{"formula": "EuPO4", "sg": "P21/c, #14", "xc": "r²SCAN+D4", "isotropic modulus of rigidity [GPa]": 61.7, "isotropic modulus of elasticity E [GPa]": 158, "Poisson coefficient ν in the isotropic approximation": 0.282, "single-crystal elastic constant C11 [GPa]": 252, "single-crystal elastic constant C12 [GPa]": 65.5, "single-crystal elastic constant C13 [GPa]": 71.1, "expt.": "shear modulus 63 GPa (monazite), Young's modulus 162 GPa (polycrystal)"}
{"formula": "zinc-blende ZnSe", "xc": "PET-OMATPES (a learned potential that was trained on r²SCAN), at its own relaxed structure and not DFT's", "enthalpy of formation [eV per atom]": -0.86, "expt.": "formation enthalpy -163.2 kJ/mol (zincblende, 300 K)"}